Computed values

Task: estimate the PET-OMat-S (machine-learned potential) result for NbPtSe4 in P2/m (remark: doubtful: it includes the strain energy of another functional's geometry).
Answer: energy of formation -0.4 eV per atom

Q: What does MACE-MPA-0 (machine-learned potential) give for In2PAs in P3m1?
A: The energy of formation is -0.2 eV per atom.

Task: estimate the PET-OMat-S+D3(BJ) (machine-learned potential) result for SnHgSe2 in Cm.
Answer: energy of formation -0.3 eV per atom

Q: What does revTPSS give for ordered MgTe0.25Se0.75 in R3m?
A: The energy of formation is -1.2 eV per atom.

Q: What does r²SCAN give for SiZrO4 in P-4m2 (remark: doubtful: it includes the strain energy of another functional's geometry)?
A: The energy of formation is -2.8 eV per atom.
In the lab, SiZrO4 (I41/amd) shows a formation enthalpy of -3.496 eV/atom (298 K, NIST-JANAF thermochemical tables).

Task: estimate the RPBE result for B1 lanthanum monoarsenide.
Answer: energy of formation -1.6 eV per atom
Experimentally, LaAs (Fm-3m) has a formation enthalpy of -73 kcal/mol (NaCl structure).

Q: What does PET-OMat-S (machine-learned potential) give for Co6MoSi6 in P6/mmm?
A: The energy of formation is -0.5 eV per atom.

Task: estimate the optB86b-vdW result for Zr3SnS8 in Imm2 (remark: doubtful: it includes the strain energy of another functional's geometry).
Answer: energy of formation -1.2 eV per atom

Task: estimate the r2SCAN+rVV10 result for MnZnS2 in Cm (remark: doubtful: it includes the strain energy of another functional's geometry).
Answer: energy of formation -1.1 eV per atom

Task: estimate the GGA-PBE result for Li2FeP2S6 in P312 (remark: doubtful: it includes the strain energy of another functional's geometry).
Answer: energy of formation -0.6 eV per atom

Q: What does optB86b-vdW give for ordered Hf0.25Zr0.75O2 in I-42m (remark: doubtful: it includes the strain energy of another functional's geometry)?
A: The energy of formation is -3.7 eV per atom.

Task: estimate the PET-MAD-S 1.6 (machine-learned potential) result for PbZnSeTe in R3m.
Answer: energy of formation -0.5 eV per atom

Task: estimate the RPBE result for Fe3N4 in Fd-3m (remark: doubtful: it includes the strain energy of another functional's geometry).
Answer: energy of formation 0.4 eV per atom

Q: What does LDA give for SnWSe4 in P2/m (remark: doubtful: it includes the strain energy of another functional's geometry)?
A: The energy of formation is -0.3 eV per atom.

Task: estimate the PET-OMAD-S (machine-learned potential) result for AgCu5Sn2 in Pm.
Answer: energy of formation 0.0 eV per atom

Task: estimate the r²SCAN result for CoZn2O3 in Cm (remark: doubtful: it includes the strain energy of another functional's geometry).
Answer: energy of formation -1.5 eV per atom

Task: estimate the MACE-MPA-0 (machine-learned potential) result for normal spinel magnesium orthostannate in Fd-3m.
Answer: energy of formation -2.4 eV per atom

Task: estimate the SevenNet-l3i5+D3(BJ) (machine-learned potential) result for SnMgO2 in P2_1/m.
Answer: energy of formation -1.8 eV per atom

Q: What does GGA-PBE give for GaAlBN3 in C222_1?
A: The energy of formation is -0.8 eV per atom.

Task: estimate the SevenNet-0 (machine-learned potential) result for a nanosheet of CaMg2I6.
Answer: energy of formation -1.4 eV per atom

Q: What does LDA give for In2PSb in P-4m2?
A: The energy of formation is -0.1 eV per atom.

Task: estimate the PBE+U result for manganese(II) chromite (MnCr2O4) in I4_1/amd.
Answer: energy of formation -2.3 eV per atom

Q: What does GGA-PBE give for InGaSbAs in R3m (remark: doubtful: it includes the strain energy of another functional's geometry)?
A: The energy of formation is -0.2 eV per atom.

Q: What does GGA-PBE give for HfTaGe2Si2 in C2?
A: The energy of formation is -0.4 eV per atom.

Q: What does TPSS give for IrInP in F-43m?
A: The energy of formation is 0.1 eV per atom.

Q: What does vdW-DF give for PbSnSeTe in R3m?
A: The energy of formation is -0.5 eV per atom.

Q: What does vdW-DF-cx give for GaInO3 in C2/m?
A: The energy of formation is -1.7 eV per atom.

Task: estimate the GGA-PBEsol result for ordered PtGe0.5Si0.5 in P2_1.
Answer: energy of formation -0.5 eV per atom

Q: What does PET-OMat-S (machine-learned potential) give for PdPtNi6 in P4/mmm?
A: The energy of formation is 0.0 eV per atom.

Task: estimate the PET-MAD-S 1.6 (machine-learned potential) result for Ga2B3N4As in R3m (remark: doubtful: it includes the strain energy of another functional's geometry).
Answer: energy of formation -0.6 eV per atom

Task: estimate the GGA-PBE result for ordered NbSe0.5S0.5 in P-6m2.
Answer: energy of formation -0.8 eV per atom

Task: estimate the GGA-PBEsol result for HgMnF4 in P-43m.
Answer: energy of formation -1.6 eV per atom